Computed values

CsAgBr2 (Cmcm) by a fit to the RPA's screening (on r2SCAN's bands) → inverse range of the screening 1.22 Å⁻¹
NaPt2H6 (P4/mmm) by r2SCAN → volume 9.5 Å³/atom
Ge2P2Se6 (R-3) by r2SCAN+rVV10 → volume 25.0 Å³/atom
NaPoI (P4/nmm), wavelength: 633, thickness: 10 by PBE, for the best-conducting or the mean polarisation → energy of the lowest plasmon for the best-conducting or the mean polarisation 3.24 eV
gallium vanadate (Cmcm) by r2SCAN → density 4.46 g/cm³, energy above competing phases -15 meV/atom, cohesive energy 5.48 eV/atom
ordered Ba0.25Sr0.75HI (P4mm) by r2SCAN+rVV10 → net moment 0.00 μB/atom
TiNbC2 (R-3m) by isotropic Eliashberg theory in PBEsol → superconducting temperature by isotropic Eliashberg theory 3.0 K
yttrium oxybromide (P4/nmm) by r2SCAN+D4 (remark: without LO-TO splitting) → top optical phonon 545 cm-1
RbLiSiF6 (F-43m) by r2SCAN, of the electrons alone, at long wavelengths → refractive index 1.380, birefringence 0.000
barium cerate (Pm-3m) by the Bethe-Salpeter equation (on r2SCAN's bands) → binding energy of the lowest singlet exciton by the Bethe-Salpeter equation 0.941 eV, height of the lowest singlet exciton above the lowest triplet 253.1 meV
rhombohedral barium titanium oxide by G0W0 with the Bethe-Salpeter equation (from r2SCAN) → energy of the lowest direct exciton by G0W0 and the Bethe-Salpeter equation 4.22 eV, theoretical binding energy of the exciton that the optical gap counts 0.43 eV
Ba2NdSbO6 (R-3) by r2SCAN (remark: 4f levels left out) → theoretical band gap 4.80 eV
BaGa4 (I4/mmm) by r2SCAN → volume 22.4 Å³/atom; vs experiment: volume = 22.48 Å³/atom (diffraction)
BaPtAu2 (Cmcm) by PBE → density 11.84 g/cm³, energy above competing phases 216 meV/atom, cohesive energy 3.78 eV/atom, states at Fermi level 0.28 per eV per atom
KAuTe (Pmma) by r2SCAN → electronic permittivity by r2SCAN 7.03
CaPt (Cmcm) by r2SCAN → density 8.56 g/cm³, energy above competing phases 33 meV/atom, cohesive energy 4.82 eV/atom, states at Fermi level 0.13 per eV per atom
BaPbS2 (P4/mmm) by r2SCAN+rVV10 → density 5.76 g/cm³, cohesive energy 4.41 eV/atom
Cs5Ag2Cl4 (I4/mmm) by vdW-DF3-opt2 → energy of formation -1.55 eV/atom
K4Ge2SiTe6 (P-1) by r2SCAN → energy of formation -0.71 eV/atom
β-gold monoselenide by HSE06 → theoretical band gap 0.14 eV; vs experiment: band gap = 0.7 eV (β, bulk)
bastnäsite-type yttrium carbonate fluoride by r2SCAN → volume 10.5 Å³/atom
Ca2Pd2In (C2/c) by r2SCAN+rVV10 → spin polarisation of the current, negative for the minority spin 0.0 %, root-mean-square Fermi velocity 5.01 10⁵ m/s, lowest plasma frequency of any direction 2.46 eV, resistivity times mean free path 33.2 10⁻¹⁶ Ω m², resistivity times mean free path, along the best axis 24.7 10⁻¹⁶ Ω m², resistivity times mean free path, along the worst axis 42.1 10⁻¹⁶ Ω m²
LiSrAlSb2 (I-4m2) by r2SCAN+rVV10 (remark: without LO-TO splitting) → top optical phonon 358 cm-1
Li2SeCl6 (P-31m) by r2SCAN+rVV10 → volume 21.8 Å³/atom